With PET-OMat-S (machine-learned potential), we obtain for the Fe-Co-Ni compound Fe₃CoNi₂ [C2/m] (+1% [001] uniaxial strain) a volume of 11.3 Å³/atom.
Calculations on ordered Sn₀.₃Ge₀.₃Si₀.₄ [Imm2] (+3.6% equibiaxial strain in (100)) with PET-OMAD-S (machine-learned potential) yield a volume of 26.1 Å³/atom.
With PET-MAD-S 1.6 (machine-learned potential), we obtain for Ge₃Sb₄ [P31c] a volume of 31.4 Å³/atom.
With GGA-PBEsol, we obtain for the Sm-Ni-Fe-Sn compound SmNiFeSn₂ [I4̄m2] a volume of 20.3 Å³/atom.
With GGA-PBE, we obtain for HfZrTi2O8 [C222] (+1% biaxial strain in the (100) plane) a volume of 13.1 Å³/atom.
With MACE-MPA-0 (machine-learned potential), we obtain for the W-Co compound W₅Co [Cmmm] (at a pressure of 5 GPa) a volume of 15.0 Å³/atom.
With GGA-PBE, we obtain for CaSO4 [F-43m] (+0.5% uniaxial strain along [001]) a volume of 26.4 Å³/atom. Experimentally, unstrained CaSO4 (Cmcm) has a volume of 12.71 Å³/atom (diffraction).
Calculations on ordered ZnS₀.₅Se₀.₅ [R3m] (+2.4% [0001] uniaxial strain) with Stillinger-Weber (force field) yield a volume of 21.6 Å³/atom.
With AM05, we obtain for Sn3HfF10 [Pmmm] a volume of 13.3 Å³/atom.
Calculations on HfTaNb2N4 [P2/m] (at 5 GPa) with PET-OMAD-S (machine-learned potential) yield a volume of 10.5 Å³/atom.
With MACE-MPA-0 (machine-learned potential), we obtain for Ta2RuCo [P4/mmm] (remark: not the ground state) a volume of 15.2 Å³/atom.
Calculations on ScAgOSe [I4₁md] with GGA-PBEsol yield a volume of 17.0 Å³/atom.
Calculations on Zr2TiSnTe8 [P2/m] (+1% uniaxial strain along [100]) with LDA yield a volume of 29.1 Å³/atom.
With GGA-PBEsol, we obtain for Nb3Ir3SnGeSi2 [Pm] a volume of 17.1 Å³/atom.
With EAM (force field), we obtain for Ta6AuPd [Pm-3] a volume of 18.6 Å³/atom.
Calculations on the Pd-Ni compound PdNi [R3̄m] with GGA-PBEsol yield a volume of 12.7 Å³/atom.
Calculations on the tin tungsten oxide SnWO₅ [Cm] (+1.5% equibiaxial strain in (001)) with PET-MAD-S 1.6 (machine-learned potential) yield a volume of 13.1 Å³/atom.
Calculations on ordered Mg₀.₅Zn₀.₅Se [Cm] (+0.8% equibiaxial strain in (100)) with GGA-PBEsol yield a volume of 24.5 Å³/atom.
Calculations on W₂In₂PSi [Amm2] with LDA yield a volume of 18.1 Å³/atom.
Calculations on the titanium molybdenum tin selenide TiMo₂SnSe₈ [C2/m] with PET-MAD-S 1.6 (machine-learned potential) yield a volume of 23.6 Å³/atom.
With r²SCAN, we obtain for NbTi2Si2Ge [P2/m] (+4.5% biaxial strain in the (001) plane) a volume of 16.4 Å³/atom.
With SevenNet-l3i5 (machine-learned potential), we obtain for the palladium nickel germanide PdNiGe₂ [P2₁/m] (-1.5% equibiaxial strain in (001)) a volume of 15.2 Å³/atom.
Calculations on L12 TiZn3 [Pm-3m] with GGA-PBEsol yield a volume of 14.3 Å³/atom. As measured, it has a volume of 15.20 Å³/atom (diffraction).
Calculations on Li2SrGa2 [I4/mmm] (+1% biaxial strain in the (001) plane) with GGA-PBE yield a volume of 22.7 Å³/atom.
Calculations on ordered Sn₀.₃₇₅Ge₀.₃₇₅Si₀.₂₅ [Pmm2] with PET-OMAD-S (machine-learned potential) yield a volume of 26.2 Å³/atom.
Calculations on BiRuAl2O6 [R3] with SevenNet-0 (machine-learned potential) yield a volume of 10.5 Å³/atom.
With GGA-PBE, we obtain for cubic HfO2 [Fm-3m] a volume of 10.7 Å³/atom. As measured, it has a volume of 11.15 Å³/atom (diffraction).
Calculations on Ga2NP [P-6m2] with rev-vdW-DF2 (remark: doubtful) yield a volume of 20.1 Å³/atom.
With MACE-MPA-0+D3(BJ) (machine-learned potential), we obtain for the cesium sodium gold chloride Cs₂NaAuCl₆ [I4/mmm] (-1.2% equibiaxial strain in (110)) a volume of 29.8 Å³/atom.
With GGA-PBEsol, we obtain for the Fe-Co-Pd compound Fe₂CoPd [Cmmm] (+2% equibiaxial strain in (010)) a volume of 12.2 Å³/atom.
Calculations on CdPtH6 [R-3] (at 1.5 GPa) with PET-OMAD-S (machine-learned potential) yield a volume of 8.7 Å³/atom.
Calculations on Sc2Se2Te [R3m] (-1.5% biaxial strain in the (0001) plane) with LDA yield a volume of 23.5 Å³/atom.